Simulation summary

Compound; Space group; System; Theory; Remark; Result; measured
GeSn2N4; R3m, No. 160; -; SevenNet-0 (machine-learned potential); -; compression modulus 160 GPa; -
strontium lead tin oxide (Sr2PbSn3O9); P4/mmm, No. 123; 4 GPa; HSE06; -; theoretical Eg (direct) 3.772 eV; -
Mg3SSeTe; P3m1, No. 156; +1% uniaxial strain parallel to [11-20]; HSE06@PBE; -; theoretical Eg 2.14 eV; -
CuAlAsI; -; 2D slab, in-plane εxx = εyy = +1.2%; SCAN; -; density of states N(E) averaged over approximately EF ± 0.2 eV 0.489 states/eV per atom; -
scandium indium aluminum nitride (ScIn2AlN4); C2/m, No. 12; -; PBEsol; -; theoretical Eg (direct) 1.815 eV; -
bismuth indium selenide (BiInSe3); -; 2D slab, uniaxially strained in-plane by +3.6%, normal to a shortest lattice vector; PBE; -; "strain-induced change in total energy 6.565 meV atom⁻¹; uniaxial membrane stress (negative in compression) 1.978 N/m"; -
tin tungsten oxide (SnWO5); Pmn21, No. 31; +0.8% uniaxial strain parallel to [001]; PET-OMAD-S (machine-learned potential); -; average volume per atom 14.1 Å³/atom; -
CdZnSSe; P3m1; -; PET-OMAD-S+D3(BJ) (machine-learned potential); -; average volume per atom 22.7 Å³/atom; -
cesium rubidium tin iodide (CsRbSnI6); I-4m2, No. 119; -; MACE-MPA-0 (machine-learned potential); doubtful; average volume per atom 47.3 Å³/atom; -
magnesium zinc oxide (MgZnO2); Pc, No. 7; -; PBEsol; -; average volume per atom 11.9 Å³/atom; -
WSiC2; P3m1; -; PET-OMat-S (machine-learned potential); -; compression modulus 219 GPa; -
TiO2-II; -; +1% uniaxial strain parallel to [010]; GFN1-xTB (tight binding); -; average volume per atom 9.2 Å³/atom; unstrained TiO2 (P42/mnm): volume 10.38 Å³/atom (diffraction)
Sn2STe; Cm, No. 8; -3% uniaxial strain parallel to [100]; PBE; -; "strain-induced change in total energy 3.454 meV atom⁻¹; stress along the uniaxial loading direction (positive for tension) -0.548 GPa"; -
magnesium aluminum zirconium oxide (MgAl2ZrO6); P4/mmm, No. 123; -; PBEsol; doubtful; harmonic mean of the directional hole effective masses 0.870 mₑ; -
In3Al2N2Sb3; Imm2, No. 44; -; LDA; -; density of states N(E) averaged over approximately EF ± 0.2 eV 0.305 states/eV per atom; -
PbSnSeTe; P4/mmm, No. 123; -1% uniaxial strain parallel to [110]; LDA; -; "strain-induced change in total energy 1.491 meV atom⁻¹; stress along the uniaxial loading direction (positive for tension) -1.544 GPa"; -